Simulation summary

| Compound | Symmetry | Functional | Mean atomic volume [Å^3/atom] | measured |
|---|---|---|---|---|
| Ba2OS | P3m1 | PBE | 35 | - |
| BiSb5Te9 | Cm, #8 | r2SCAN+D3(BJ) | 33 | - |
| Zn3MgO4 | Amm2, #38 | AM05 | 12 | - |
| SiC2 | P-3m1, #164 | non-SCC DFTB (tight binding) | 9 | - |
| CuCoRu2 | Pmmm, #47 | SevenNet-l3i5 (machine-learned potential) | 13 | - |
| Cd2SeTe | P3m1, #156 | PBE | 33 | - |
| rock-salt KCl | Fm-3m | PBE | 32 | volume 30.94 Å³/atom (diffraction) |
| Al5PAs3Sb | Cm, #8 | PET-OMAD-S (machine-learned potential) | 23 | - |
| Zn3Ba3AsPTeO14 | P3, #143 | PBE+D3 | 15 | - |
| wurtzite InN | P63mc, #186 | PBEsol | 15 | volume 15.39 Å³/atom (diffraction) |
| Ti2NbAl3 | P-3m1 | MACE-MPA-0 (machine-learned potential) | 16 | - |
| ZrTiGe2Si2 | C2 | PET-MAD-S 1.6 (machine-learned potential) | 16 | - |
| Ru3LaB2 | P6/mmm, #191 | r2SCAN | 14 | volume 13.63 Å³/atom (diffraction) |
| 3R-WS2 | R3m, #160 | GFN1-xTB (tight binding) | 17 | volume 17.74 Å³/atom (diffraction) |
| c-ZrO2 | - | LDA | 11 | volume 11.34 Å³/atom (diffraction) |
| InScY2N4 | R3m, #160 | PET-MAD-S 1.6 (machine-learned potential) | 13 | - |
| IrRu3O8 | P2/m, #10 | r2SCAN | 11 | - |
| PdPtTe4 | P21/c, #14 | PBEsol | 24 | - |
| HfPtSSe3 | Pm | LDA | 21 | - |
| OsFeSb3As | Pm | PBE | 20 | - |
| Sn4CdZnMg2O12 | Pm, #6 | SevenNet-0 (machine-learned potential) | 12 | - |
| Al2PSb | P3m1, #156 | PBE+D3(BJ) | 25 | - |
| ZrSi2-type HfSi2 | - | MACE-MPA-0 (machine-learned potential) | 16 | volume 16.23 Å³/atom (diffraction) |
| Cd4YSbSO3 | P4mm, #99 | PBE | 20 | - |